Rh2PbGe (Pmmn); r2SCAN; net moment: 0.00 μB/atom
Ge: the Ge(001) surface with 1 O, 2 P and 2 H added, structure 0dcc43; PBEsol; energy from the start: -2.99 eV
TbBS3 (Pna21); r2SCAN; volume: 19.3 Å³/atom; vs observed: volume = 19.09 Å³/atom (298 K, diffraction)
Os4B5 (P63/mmc), compare: mixture; PBEsol; band gap in PBEsol: 0.00 eV
K2CuF4 (Cmce); r2SCAN (remark: the magnetic order is undecided); net moment: 0.14 μB/atom
PdCuZn2 (Fm-3m), (110) slab; PET-MAD; transition-state energy for splitting H2 by a learned potential, which relaxed the structures: 0.40 eV; energy of H2's fragments side by side by a learned potential, which relaxed the structures: -0.48 eV
Ba5NiCuAg3 (Cmc21), (010) slab, ISPIN = 1; r2SCAN; surface energy: 0.27 J/m2
hexagonal 4H-SiC with Al at a doping level of 10^19.25 cm⁻³ (growth conditions: 1900 °C, anion share 0.8); HSE06 with PBEsol spin-orbit shift and charged-cell correction; acceptor level: 0.213 eV
PbAsO3Cl (R-3); a calculation of effective masses (r2SCAN on HSE06+D3's structure, without spin-orbit coupling); hole mass in the lightest direction: 1.61 mₑ; hole mass in the heaviest direction: 2.50 mₑ; holes' distance to the next band at their edge: 0.51 eV; electrons' least distance to the next band, among the states near their edge: 1.06 eV; holes' least distance to the next band, among the states near their edge: 0.26 eV
Li4Re4O7SeF16 (P1); r2SCAN+rVV10; net moment: 0.00 μB/atom
NaSrErF6 (P3), element: Na, temperature: 600, vacancies: 2; PET-OMat corrected by r2SCAN, by classical dynamics (remark: perhaps an upper limit); log10 of Na's tracer diffusion coefficient (or its upper limit) at 600 K with 2% of its sites empty, in dynamics under a potential corrected by DFT: -5.87 cm²/s
La2Rh2Pb (Cmmm); r2SCAN; energy of formation: -0.79 eV/atom
Ba2IrPtGa2 (P21/m); r2SCAN+rVV10; net moment: 0.00 μB/atom
NaBH3 (C2/c); r2SCAN; net moment: 0.00 μB/atom
Ca(OH)2 (Pnma); r2SCAN+rVV10; net moment: 0.00 μB/atom
LiSbF6 (R-3); HSE06; calculated band gap: 7.76 eV
PdPtSb2 (P-3m1), (10-10) slab; RPBE; adsorption energy of C by RPBE: 4.00 eV; adsorption energy of CH3 by RPBE: 0.84 eV; adsorption energy of C less that of CH3 by RPBE: 3.16 eV
Zn2(BO3)(OH) (P21), (100) slab; r2SCAN+rVV10; ionization energy: 6.30 eV
GaN: GaN with 1 C and 3 F added, in charge state −1, structure c772b6; PBEsol; energy from the start: -0.25 eV
(001) face of silicon after addition of 1 bromine, 1 chlorine and 2 hydrogen atoms (structure no. 434359); PBEsol; energy from the start: -2.03 eV
TiSe2 (P-3m1); PBE; volume: 24.4 Å³/atom; vs observed: volume = 21.80 Å³/atom (diffraction)
CdUO4 (Cmmm); r2SCAN+rVV10; density: 8.15 g/cm³; energy above competing phases: 5 meV/atom; cohesive energy: 5.80 eV/atom
PbSbO2I (I4mm); rev-vdW-DF2; volume: 21.5 Å³/atom
AuGa2 (Fm-3m), (100) surface; PBE; work function: 4.47 eV